DFT results

r2SCAN meta-GGA gives Pb3 S4 Sr1 in #166 a formation energy of -1.11 eV/atom.
r2SCAN with the gap of HSE06, with independent particles predicts that As1 Mg2 P3 Sn2 in #5 has a film's extinction coefficient k at 365 nm of 0.93 and a film's refractive index n at 365 nm of 3.36.
r2SCAN+U gives Cr1 O3 Rb2 in #63 a theoretical least direct gap of 1.55 eV and a theoretical band gap with spin-orbit coupling of 1.55 eV.
HSE06 hybrid DFT gives Br1 Ge1 I1 in #156 a density-of-states mass of the holes in HSE06 of 2.52 mₑ, a complexity factor of the holes in HSE06 of 3.1, a hole mass in HSE06, in the lightest direction of 1.07 mₑ, a hole mass in HSE06, in the heaviest direction of 1.24 mₑ, a least vertical distance from the holes' band to the next, near its edge, in HSE06 of 0.69 eV and an assured complexity factor of the holes in HSE06 of 3.1.
r2SCAN, from the optical spectrum predicts that Nb1 Sn1 Ti2 in #225 has a plasma energy of the free electrons of 3.69 eV.
r2SCAN meta-GGA predicts that Y6P5 in C2/m has a net magnetic moment of 0.00 μB/atom.
HSE06+D3 gives indium(II) telluride in #160 a volume of 33.9 Å³/atom. Measurements on InTe (Fm-3m) find a volume of 29.22 Å³/atom (diffraction).
r2SCAN meta-GGA predicts that Cu1 In3 Se5 in #20 has a formation energy of -0.63 eV/atom.
Boltzmann equation in r2SCAN+U gives iron monoxide in #15 (remark: without scattering by spins) a ratio of the best direction's lattice thermal conductivity to the worst's at 300 K by the Boltzmann equation in r2SCAN+U of 1.36, a lattice thermal conductivity in its worst direction at 300 K by the Boltzmann equation in r2SCAN+U of 8.07 W/(m K) and a mean lattice thermal conductivity in r2SCAN+U at 300 K of 9.84 W/(m K). As measured, FeO (wustite, Fm-3m) has a thermal conductivity of 10 W/(m K) (296 K).
HSE06 hybrid DFT gives Cu2 Ga1 In1 Se4 in #121 (temperature: 300) a lattice thermal conductivity in its best direction at 300 K by the Boltzmann equation in HSE06 of 6.77 W/(m K), a mean lattice thermal conductivity with one isotope of each element at 300 K by the Boltzmann equation in HSE06 of 6.38 W/(m K), a share of the heat-carrying phonons' scattering that is by four-phonon collisions at 300 K by the Boltzmann equation in HSE06 of 15.1 %, a free path beyond which half of the heat is carried at 300 K by the Boltzmann equation in HSE06 of 216.3 nm, a lattice thermal conductivity along a at 300 K by the Boltzmann equation in HSE06 of 6.77 W/(m K) and a lattice thermal conductivity along b at 300 K by the Boltzmann equation in HSE06 of 6.77 W/(m K).
r2SCAN+rVV10 predicts that the (11-2) surface of C2F6 in C2/m has a surface energy of 0.11 J/m2.
r2SCAN+rVV10 gives Pb2 Sn1 Sr1 Te4 in #166 a formation energy of -0.80 eV/atom.